According to GGA-PBE, Fe4MnNi2 in R-3m, No. 166 has a ΔEf of 0.1 eV per atom.
According to PET-OMat-S (machine-learned potential), Ti2Nb2CoRu3 in Fmmm, No. 69 (biaxially strained by -2.25% in the (100) plane) has an E(ε) − E(0) of 11.92 meV atom⁻¹ and an average of the two in-plane principal stresses (tension taken as positive) of -5.226 GPa.
Experiment gives In0.5Ga0.5N (alloy, wurtzite, P63mc) a band gap of 1.75 eV (film, 295 K, optical absorption). At the DFT-LDA level, ordered In0.5Ga0.5N in P3m1, No. 156 shows a theoretical Eg (direct) of 0.503 eV.
When TiO2 (Pbca) is measured, the formation enthalpy is -941.8 kJ/mol (brookite, 298 K). According to DFT-LDA, brookite (TiO2) has a ΔEf of -3.4 eV per atom.
At the PBE+D3(BJ) level, HgPI in R3m, No. 160 shows a ΔEf of 0.0 eV per atom.
At the rev-vdW-DF2 level, RhCo in P-6m2, No. 187 (biaxially strained by +1% in the (0001) plane) shows an electronic density of states near the Fermi level (within about 0.2 eV) of 1.252 states/eV per atom, an average electron speed at the Fermi level of 3.299 10⁵ m/s, a spin polarization near the Fermi level of -6.70 %, a maximum spin magnetic moment on a single atom of 1.872 μ_B, an E(ε) − E(0) of 3.499 meV atom⁻¹ and an average of the two in-plane principal stresses (tension taken as positive) of 4.590 GPa.
At the GGA-PBEsol level, Fe3Pd2 in I4/mmm, No. 139 shows a volume of 13 Å3/atom.
According to r²SCAN, a two-dimensional crystal of La2GeBr2 (under an in-plane biaxial strain of +0.8%) has an electron affinity (EA) of 4.1 eV.
At the GGA-PBE level, Sr2RuNbO6 in I4/m, No. 87 shows an electronic density of states near the Fermi level (within about 0.2 eV) of 0.336 states/eV per atom, a spin polarization near the Fermi level of -85.58 % and a maximum spin magnetic moment on a single atom of 0.768 μ_B.
Experimentally, unstrained K2As2SnS6 (P-3) has a band gap of 1.89 eV (powder, diffuse reflectance). At the HSE03 level, K2As2SnS6 in P-3, No. 147 (uniaxial [11-20] strain of -0.75%) shows a theoretical E_gap of 1.9 eV.
Measurements on CaMg2Sb2 (P-3m1) find a longitudinal speed of sound of 4.33 km/s (polycrystal) and a transverse speed of sound of 2.716 km/s (polycrystal). At the GGA-PBE level, CaMg2Sb2 in P-3m1, No. 164 shows a second-order elastic constant C33 of 66.73 GPa, a second-order elastic constant C44 of 26.74 GPa, a Poisson's ratio (Hill) of 0.233, a polycrystalline longitudinal elastic wave velocity vl of 4.413 km s⁻¹, an isotropic aggregate VS of 2.603 km s⁻¹ and a θD from the mean sound velocity of 279.9 K.
According to GGA-PBEsol, RbLi4La in P6/mmm, No. 191 (uniaxial [0001] strain of -2%) has an electronic density of states near the Fermi level (within about 0.2 eV) of 0.880 states/eV per atom, an E(ε) − E(0) of 0.734 meV atom⁻¹ and a uniaxial stress (+ tensile, − compressive) of -0.246 GPa.